DFT results

α-BaZn2As2 in Pnma
functional: HSE06
calculated band gap Eg: 0.84 eV
measured: BaZn2As2 (tetragonal ThCr2Si2-type (beta), I4/mmm): band gap = 0.23 eV (ceramic, four-probe dc conductivity)

Ti5Si3 in P63/mcm
functional: LDA
isotropic shear modulus: 102 GPa
polycrystalline elastic modulus E: 252 GPa
isotropic Poisson ratio ν: 0.233
elastic stiffness c11: 310 GPa
elastic stiffness c12: 127 GPa
elastic stiffness c13: 63.8 GPa
measured: shear modulus = 96 GPa (single crystal, Hill average of elastic constants measured by resonance), Young's modulus = 225 GPa (Mn5Si3 type), Poisson's ratio = 0.22 (hexagonal D88 (Mn5Si3 type), single crystal, derived from measured single-crystal elastic constants), C11 = 285 GPa (hexagonal Ti5Si3, 298 K), C12 = 106 GPa (single crystal, rectangular parallelepiped resonance), C13 = 53.4 GPa (single crystal, rectangular parallelepiped resonance)

BaFe2Se3 in Pnma
functional: r2SCAN+D4
formation enthalpy: -1.09 eV atom⁻¹

Mo2N in I41/amd
functional: LDA
formation enthalpy: -0.55 eV atom⁻¹
measured: formation enthalpy = -69.61 kJ/mol (powder, 298 K, combustion calorimetry)

cubic Sc2O3 in Ia-3
functional: revPBE
calculated band gap Eg: 3.88 eV
measured: band gap = 6.0 eV (approximate)

Mg4Nb2O9 in P-3c1
functional: r2SCAN+D4
cell length a: 5.147 Å
length of lattice vector c: 13.971 Å
measured: a = 5.171 Å (Nb2Mn4O9 type)

NdGaO3 in Pnma
functional: r2SCAN0
remark: 4f levels left out
calculated band gap Eg: 7.13 eV
measured: band gap = 3.8 eV (single crystal)

PdCrO2 in R-3m
functional: HSE06, Reuss's bound, as under hydrostatic pressure
compression modulus: 181 GPa

spinel MnFe2O4 in Fd-3m
functional: PBE+D3
remark: D3 may have made this false
elastic stiffness c33: 200 GPa
elastic stiffness c44: 64.1 GPa
elastic stiffness c66: 64.1 GPa

bütschliite K2Ca(CO3)2
functional: r2SCANh
formation enthalpy: -2.18 eV atom⁻¹

CrC6O6 in Pnma
functional: B3LYP
remark: it relaxed far from the starting structure
average volume per atom: 31.3 Å³ per atom
measured: volume = 14.88 Å³/atom (11 K, diffraction)

CsIO3 in R3m
functional: PBE0
average volume per atom: 21.2 Å³ per atom
measured: volume = 20.37 Å³/atom (296 K, diffraction)